Calculated properties

TaMoS2Se2 (P-6m2) by PET-OMat-S (machine-learned potential) (remark: doubtful: it includes the strain energy of another functional's geometry) → formation enthalpy -0.85 eV per atom
Hg7S4Se3 (R3m) by PET-MAD-S 1.6+D3(BJ) (machine-learned potential) (remark: without LO-TO splitting) → highest-frequency Γ mode without LO–TO splitting 273 1/cm
SrMgHfPbO6 (Pmm2) by SevenNet-0+D3(BJ) (machine-learned potential) → V/N 14.8 Å3/atom
Zn3S2Se (P3m1), under biaxial strain of +3.6% in the (0001) plane, other dimensions fixed by PBEsol+D3 → computed smallest valence-to-conduction band gap at the same k-point 1.122 eV
ordered Cd0.5Zn0.5Se (P-4m2) by Stillinger-Weber (force field) → lowest zone-center optical phonon frequency (negative if imaginary) 105.5 1/cm
Mg5HgS6 (P3m1) by PBE0@PBE → computed smallest valence-to-conduction band gap at the same k-point 3.059 eV
WHfS3Te (P3m1) by rev-vdW-DF2 → V/N 21.1 Å3/atom
CuZnO2 (R3m) by PBE → D(E) averaged from about 0.2 eV below to about 0.2 eV above EF 0.640 states/eV per atom, average Fermi velocity 2.354 10⁵ m/s
GeO2 (germanium oxide) (P63/mmc) by MACE-MPA-0 (machine-learned potential) → formation enthalpy -1.69 eV per atom [experiment: GeO2 (phase not stated): formation enthalpy -580 kJ/mol (298 K)]
Cr2NbN3 (Immm) by MACE-MPA-0 (machine-learned potential) (remark: without LO-TO splitting) → highest-frequency Γ mode without LO–TO splitting 482 1/cm
Ti3CN2 (I4/mmm) by PBEsol → c-axis resistivity scaling figure of merit (ρ0λ) 11.21 10⁻¹⁶ Ω m²
rock-salt indium(II) selenide, P = 1 GPa by PBEsol → V/N 24.0 Å3/atom
Cu2HgHfS4 (I-42m) by SevenNet-l3i5 (machine-learned potential) → formation enthalpy -0.61 eV per atom
MgCdHg3ZnTe6 (P1), ε_[010] = +3.6%, uniaxial by HSE06@PBE → computed Eg 0.77 eV
PbGe7 (Pmm2) by PBE → lowest zone-center optical phonon frequency (negative if imaginary) 40.00 1/cm
Ga2AlAs2Sb (Imm2) by PET-OMAD-S (machine-learned potential) → lowest zone-center optical phonon frequency (negative if imaginary) 64.20 1/cm
Nb8C5 (R-3m) by r²SCAN → formation enthalpy -0.64 eV per atom
In4Te2SeS (P3m1) by PBE+D3(BJ) → V/N 31.6 Å3/atom
CaNi2O4 (I41/a), +1.2% (001) biaxial strain by MACE-MPA-0 (machine-learned potential) → V/N 11.4 Å3/atom
TiCr3S6 (R3) by PBEsol → V/N 15.8 Å3/atom
SnHfS3 (Pnma) by PBEsol → V/N 22.9 Å3/atom [experiment: volume 23.42 Å³/atom (diffraction)]
YIn2GaO6 (R3), ε_[1-100] = -2%, uniaxial by PBE → V/N 12.6 Å3/atom
CoNiGeSi (P4mm), +3% biaxial strain in the (100) plane by WC → D(E) averaged from about 0.2 eV below to about 0.2 eV above EF 0.518 states/eV per atom, average Fermi velocity 3.222 10⁵ m/s
SnGe2Sb2S6 (R3m) by optB88-vdW → D(E) averaged from about 0.4 eV below to about 0.4 eV above EF 0.202 states/eV per atom
3R-MoS2 (R3m), +1% uniaxial strain along [0001] by LDA → V/N 17.0 Å3/atom [experiment: unstrained MoS2 (R3m): volume 17.68 Å³/atom (diffraction)]
TaRuC2 (P-6m2), P = 3 GPa by PBEsol → V/N 10.2 Å3/atom
calcio-olivine (C2S), -4.5% (001) biaxial strain by rigid-ion Morse (force field) → V/N 13.1 Å3/atom [experiment: unstrained Ca2SiO4 (Pnma): volume 14.02 Å³/atom (diffraction)]
InAl4P5 (R3m), +1% uniaxial strain along [0001], other dimensions held by PBEsol → average distance from each atom to its closest neighbor 2.391 Å, minimum first-shell distance around In 2.482 Å, maximum first-shell In–neighbour separation r_max 2.554 Å
In4ScSbAs5N (P3m1), on the lattice of In4ScAlAs5N by PBEsol → average distance from each atom to its closest neighbor 2.460 Å, mean first-shell distance at the Sb site 2.037 Å
Ti6AlN7 (C2/m) by HSEsol → computed Eg 0.00 eV
2H-SiC (P63mc), +1% biaxial strain in the (0001) plane by PBEsol → strain perpendicular to the (0001) plane -0.202 %
PbSiGe2 (P-4m2) by r²SCAN (remark: doubtful: differences from other cells or methods may come from unequal k-meshes, smearings or other settings) → modulus of rigidity (Hill average) 35.99 GPa, E_VRH 89.53 GPa, c11 113.9 GPa, c12 23.61 GPa, c13 38.97 GPa, c33 93.64 GPa